compound  symmetry  system  lab value  theory  remark  result
zincblende CdSe  -  +2% biaxial strain in the (110) plane  unstrained CdSe (sphalerite, F-43m): band gap 1.7 eV (300 K, direct)  PBE0  -  calculated minimum direct band gap 1.709 eV
HgCd6SeTe6  R3m  -  -  DFT (LDA)  -  ΔEf -0.34 eV atom⁻¹
Ca2Se3  #109  -  -  hybrid DFT (HSE06)  -  calculated minimum direct band gap 0.866 eV
MgGeP2O8  #12  -  -  DFT (r2SCAN)  without LO-TO splitting  maximum zone-center phonon frequency (no LO-TO splitting) 1251 cm-1
NbWMo2  F-43m  -  -  LDA (VWN)  -  density of states within about 0.2 eV of the Fermi energy 0.487 states/eV per atom; mean Fermi velocity ⟨vF⟩ 7.185 10⁵ m/s
Hf4AsGeN2  #187  on the lattice of Hf4AuGeN2  -  DFT (r2SCAN)  -  calculated energy gap 0.00 eV
PtNi  #166  on the lattice of CuNi  unstrained Ni0.5Pt0.5 (alloy, Fm-3m): saturation moment per atom 0.22 μB (average moment per atom)  DFT (LDA)  -  magnetic moment 0.21 μB per atom
Li2AgIn  F-43m  -  -  DFT (PBEsol)  -  density of states within about 0.2 eV of the Fermi energy 0.319 states/eV per atom; mean Fermi velocity ⟨vF⟩ 10.38 10⁵ m/s; directionally averaged bare plasma frequency 7.433 eV; direction-averaged resistivity scaling figure of merit (ρ0λ) 9.618 10⁻¹⁶ Ω m²
In2AlGaAs2Sb2  #6  -  -  DFT (r2SCAN)  without LO-TO splitting  maximum zone-center phonon frequency (no LO-TO splitting) 331 cm-1
GeBiSe3  P-31m  -  -  DFT (LDA)  -  ΔEf -0.29 eV atom⁻¹
Co4In3Ge  #47  -  -  HSEsol  -  density of states within about 0.4 eV of the Fermi energy 0.248 states/eV per atom; spin polarisation near the Fermi level -25.52 %; max. atomic spin moment ms 1.558 μ_B
Mg3CaO4  #65  -  -  hybrid DFT (HSE06)  -  calculated minimum direct band gap 5.782 eV
Ta2NbB4  #71  -  -  DFT (r2SCAN)  -  electrical resistivity at 300 K 9.4 micro-ohm cm
Be2Cd2ZnTe5  #160  -  -  PET-OMat-S+D3(BJ) (machine-learned potential)  -  ΔEf -0.27 eV atom⁻¹
AlSb3Nb4O16  #1  -  -  DFT (PBEsol)  doubtful: the cell isn't fully relaxed  mean atomic volume 13.4 Å^3/atom
NbCo4Al  F-43m  -  -  PBEsol+DMFT  -  largest screened d-shell local moment in the paramagnetic phase 0.239 μ_B; largest instantaneous d-electron local moment 1.742 μ_B; m*/m_band 1.453
Ra2ZnF6  P-3m1  -  -  DFT (PBEsol)  doubtful  directional harmonic mean hole mass ⟨1/mh*⟩⁻¹ 3.311 m₀
NbAl  P213  -  -  SevenNet-l3i5 (machine-learned potential)  -  mean atomic volume 17.8 Å^3/atom
Li4CaN2  R-3m  -  -  PET-OMat-S (machine-learned potential)  -  ΔEf -0.34 eV atom⁻¹
SrSiAsP  #24  -  -  PET-OMat-S (machine-learned potential)  -  shear modulus (VRH average) 21.12 GPa; E_VRH 55.35 GPa; highest phonon frequency at q = 0 for the cell used in the calculation 453.2 cm-1; alloy formation enthalpy from the I-42d parent compounds SrSiAs2 and SrSiP2 7.500 meV atom⁻¹; Poisson's ratio (Voigt–Reuss–Hill average) 0.310; longitudinal sound speed in the polycrystalline material 4.531 km s⁻¹
Cs2TeS2  #36  -  -  DFT (LDA)  -  calculated energy gap 1.04 eV
Ta5Au  #65  -  -  hybrid DFT (HSE06)  -  mean atomic volume 17.8 Å^3/atom
YZrPt  #129  -  -  PET-OMat-S (machine-learned potential)  without LO-TO splitting  maximum zone-center phonon frequency (no LO-TO splitting) 220 cm-1
TaCoNiCu  Pmmm  -  -  DFT (r2SCAN)  -  mean atomic volume 12.3 Å^3/atom